formula & symmetry & case & method & result & lab value \\
\hline
Si3GeSn2 & #156 & - & DFT (PBE) & length of lattice vector a 4.188 angstrom; cell parameter along the c axis 10.23 angstrom; volumetric mass density 4.215 g/cm3; mean NN distance 2.458 angstrom; shortest distance between non-H atoms 2.358 angstrom & - \\
Hg2P3Cl & #15 & - & DFT (PBEsol) & length of lattice vector a 7.844 angstrom; unit-cell parameter b 8.807 angstrom; cell parameter along the c axis 7.584 angstrom; volumetric mass density 6.790 g/cm3; mean NN distance 2.412 angstrom; β angle of the conventional unit cell 98.59 degrees & a = 7.834, b = 8.844 Å (crystal structure refinement, on the paper's own axes) \\
Ba2H3NO6 & #189 & - & DFT (PBE) & length of lattice vector a 7.058 angstrom; cell parameter along the c axis 3.855 angstrom; volumetric mass density 3.870 g/cm3; mean NN distance 1.382 angstrom; average distance from Ba to its 15 nearest neighbors 2.980 angstrom & a = 6.907, c = 3.803 Å (single crystal, single-crystal X-ray diffraction) \\
2H-gallium antimonide & - & - & DFT (r2SCAN) & length of lattice vector a 4.321 angstrom; cell parameter along the c axis 7.129 angstrom; volumetric mass density 5.517 g/cm3; mean NN distance 2.652 angstrom; shortest interatomic distance 2.652 angstrom & GaSb (F-43m): density 5.6 g/cm³ \\
TiCuAl3 & P3m1 & Ag substituting for Cu, 1 in 6 & DFT (PBEsol) & length of lattice vector a 4.192 angstrom; cell parameter along the c axis 5.427 angstrom; average distance from the dopant site to its 11 nearest neighbors 2.735 angstrom; relative variation of the volume per atom 1.646 % & - \\
ZrPtSi2 & Pmn21 & - & DFT-LDA & length of lattice vector a 4.050 angstrom; unit-cell parameter b 5.724 angstrom; cell parameter along the c axis 5.272 angstrom & - \\
Ge2SiN4 & #160 & chromium dopant on a germanium site (4-fold site), on 1 of 8 sublattice sites & DFT (PBEsol) & length of lattice vector a 5.713 angstrom; cell parameter along the c axis 13.96 angstrom; average distance from the dopant site to its 4 nearest neighbors 1.858 angstrom; relative variation of the volume per atom 0.108 % & - \\
Ta2YLaO8 & #5 & - & DFT (PBE) & length of lattice vector a 7.165 angstrom; unit-cell parameter b 11.32 angstrom; cell parameter along the c axis 5.148 angstrom & - \\